| Formula | Space group | System | Theory | Remark | Result | observed |
|---|---|---|---|---|---|---|
| LaMoN3 | Pmc21 | -1.6% strain applied along the [010] axis | DD-RSH-CAM+SOC | - | calculated bandgap 1.36 eV | - |
| HfCu3S4 | P-43m | - | hybrid DFT (HSE06) | doubtful: the average over energy may be far from the value at the Fermi level itself, and can even change the other way | mean density of states in a window of roughly ±0.2 eV centred on EF 0.899 states/eV per atom | - |
| Ba3As2O8 | R-3m | on the lattice of Ba3Ta2O8 | hybrid DFT (HSE06) | - | calculated minimum direct band gap 5.967 eV | - |
| ordered Mg0.2Cd0.2Hg0.6S | R3m | -4.5% isotropic strain within the (10-10) plane | DFT (PBEsol) | - | cell volume per atom 23.6 Å³/atom | - |
| wurtzite CdS | - | - | vdW-DF-cx | without LO-TO splitting | top zone-centre optical mode 295 cm-1 | CdS (F-43m): highest zone-centre phonon 246 cm⁻¹ (film, 4.1 nm, 100 K, in situ resonant Raman) |
| Ru2ZnAl3 | Cmmm | - | vdW-DF-C09 | - | cell volume per atom 13.7 Å³/atom | - |
| In2GaAsSb2 | P3m1 | -0.75% isotropic strain within the (0001) plane | DFT (r2SCAN) | - | elastic strain energy 1.185 meV/atom; direction-averaged in-plane stress σip (positive for tension) -0.831 GPa | - |
| PbGe3 | R-3m | at the lattice parameters of SnGe3 | HSEsol | - | calculated bandgap 0.00 eV | - |
| ZrTiAs2O | C2/m | - | PBEsol+DMFT | - | calculated bandgap 0.00 eV | - |
| Al3AsSb2 | P3m1 | - | PET-OMAD-S (machine-learned potential) | - | bulk modulus B0 54 GPa | - |
| Ca3PBr3 | Pm-3m | - | PBEsol+D3(BJ)-ATM | - | me* 0.36 m_e | - |
| CoNiB2 | Amm2 | - | rMS-RPBEl | - | formation energy -0.29 eV/atom | - |